DFT results

| Formula | Space group | System | Method | Remark | Atomic volume [Å³ per atom] | experiment |
|---|---|---|---|---|---|---|
| orthorhombic WTi2VSi4 | #25 | (001) biaxial strain, ε = -0.75% | DFT-PBE | - | 14.4 | - |
| Ge | - | - | PBEsol+SOC | - | 23.2 | volume = 22.63 Å³/atom (298 K, diffraction) |
| antiperovskite ZnCNi3 | - | (001) biaxial strain, ε = +2% | DFT (LDA) | - | 10.3 | - |
| monoclinic Co4HfZrSi4 | #12 | - | DFT-r2SCAN | - | 13.2 | - |
| orthorhombic Ta3WC4 | #47 | - | DFT-PBEsol | - | 10.7 | - |
| SnSi5C6 | P3m1 | +1.5% biaxial strain in the (0001) plane | GFN1-xTB (tight binding) | - | 11.9 | - |
| tetragonal Lu12Fe2Pb3 | #139 | - | DFT-PBE | - | 26.1 | - |
| löllingite-type RuAs2 | - | uniaxially strained by +0.75% along [010] | DFT-r2SCAN | - | 16.9 | unstrained RuAs2 (Pnnm): volume = 16.61 Å³/atom (diffraction) |
| InGaAl3N5 | R3m | -2% biaxial strain in the (0001) plane | DFT-PBE | - | 11.5 | - |
| tetragonal KMgLuN2 | #115 | at p = 3 GPa | PET-OMAD-S (machine-learned potential) | - | 18.7 | - |
| rhombohedral ordered Ge0.125Si0.875 | #146 | - | Tersoff (force field) | - | 18.6 | - |
| tetragonal Fe2PtPd | #123 | (100) biaxial strain, ε = -3% | MACE-MPA-0 (machine-learned potential) | - | 13.7 | - |
| HfGeSi4O12 | C2 | - | PET-OMAD-S+D3(BJ) (machine-learned potential) | - | 13.4 | - |
| CaAgGe | P-62m | - | DFT-PBE | - | 21.9 | - |
| hcp Li | - | (11-20) biaxial strain, ε = +2.4% | DFT-PBEsol | - | 20.8 | unstrained Li (P63/mmc): volume = 21.34 Å³/atom (78 K, diffraction) |
| CdI2-type HfSe2 | - | (0001) biaxial strain, ε = -1.5% | r²SCAN+rVV10 | - | 24.6 | - |
| rhombohedral Pb6SnS7 | #166 | - | DFT-PBE | - | 26.8 | - |
| rhombohedral AsMn2SbO6 | #160 | (0001) biaxial strain, ε = -1.5% | DFT-PBE | - | 12.9 | - |
| orthorhombic ordered Hf0.75Zr0.25O2 | #25 | (100) biaxial strain, ε = +0.8% | PET-MAD-S 1.6 (machine-learned potential) | - | 11.3 | - |
| tetragonal FePtCo6 | #123 | - | MACE-MPA-0 (machine-learned potential) | - | 11.8 | - |
| orthorhombic InAgO | #67 | - | SevenNet-l3i5 (machine-learned potential) | doubtful: it relaxed to a cell whose proportions differ from the given one's by over 8% | 19.8 | - |
| orthorhombic YVO4 | #65 | at p = 7.5 GPa | MACE-MPA-0 (machine-learned potential) | - | 12.1 | YVO4 (I41/amd) at ambient pressure: volume = 13.28 Å³/atom (diffraction) |
| GaAlN2 | R-3m | at 12 GPa | DFT-PBEsol | - | 8.5 | - |
| cubic InAlO3 | #221 | at p = 9 GPa | DFT-PBE | - | 9.8 | - |